With DFT (PBE), we obtain for PuSnAsP in P4/nmm a largest atomic moment of 4.69 μB, a magnetisation of 0.60 T, a size of the spin polarisation at Fermi level of 91 % and a lead of parallel spins over the best other order of 32 meV per magnetic atom. Calculations on iron(II) oxide in I-4m2, No. 119 with r2SCAN+rVV10 yield a largest atomic moment of 3.05 μB, a magnetisation of 0.00 T and a lead of parallel spins over the best other order of -33 meV per magnetic atom. Measurements on FeO (Fm-3m) find an ordered moment of 4.03 μB (for Fe, for the composition Fe₀.₉₉O, at 8 K, by neutron diffraction, on a powder). With DFT (r2SCAN), we obtain for MnCoIrSi in P42/mmc, No. 131 a largest atomic moment of 3.47 μB, a magnetisation of 1.18 T, a size of the spin polarisation at Fermi level of 100 % and a lead of parallel spins over the best other order of 152 meV per magnetic atom. Calculations on ZrCrB4 in Cmmm with DFT (PBE) yield a largest atomic moment of 0.74 μB, a magnetisation of 0.00 T, a size of the spin polarisation at Fermi level of 0.0 % and a lead of parallel spins over the best other order of -30 meV per magnetic atom.